## RhScSe3 [R3c, No. 161]
DFT-r2SCAN results
volume per atom: 21.5 Å³ per atom

## N3ScTa2 [P63/mmc, No. 194]
DFT-r2SCAN results
volume per atom: 10.7 Å³ per atom

## HfN2NaO2Sc2 [R-3m, No. 166]
r²SCAN+rVV10 results
volume per atom: 11.5 Å³ per atom

## Cu4Mo5O17 [P-1, No. 2]
DFT-r2SCAN results
volume per atom: 12.0 Å³ per atom
lab value: volume = 12.15 Å³/atom (diffraction)

## 2H-AlAuO2
r²SCAN+rVV10 results
volume per atom: 11.0 Å³ per atom

## AlInO4Zn [P2/m, No. 10]
DFT-r2SCAN results
volume per atom: 11.2 Å³ per atom

## Ga3IrPt [P-4c2, No. 116]
DFT-r2SCAN results
volume per atom: 15.9 Å³ per atom

## BaMn2Sn2 [I4/mmm, No. 139]
DFT-r2SCAN results
volume per atom: 26.6 Å³ per atom

## AlFO5Se2 [P2/c, No. 13]
r²SCAN+D4 results
volume per atom: 13.8 Å³ per atom

## Ba3Hg5 [P63/mcm, No. 193]
DFT-r2SCAN results
volume per atom: 35.6 Å³ per atom

## GaTiS2 [P63/mmc]
DFT-r2SCAN results
volume per atom: 20.1 Å³ per atom

## CuP2Y2 [P63/mmc, No. 194]
DFT-r2SCAN results
volume per atom: 19.4 Å³ per atom

## LuMgNi2 [Fm-3m, No. 225]
DFT-r2SCAN results
volume per atom: 15.8 Å³ per atom

## ScSbO4 [I-4m2]
DFT-r2SCAN results
volume per atom: 13.3 Å³ per atom

## Na2S6Ta3 [R32, No. 155]
DFT-r2SCAN results
volume per atom: 19.2 Å³ per atom

## CaCuZnTa2N5 [Cc]
DFT-HSE06 results
volume per atom: 13.8 Å³ per atom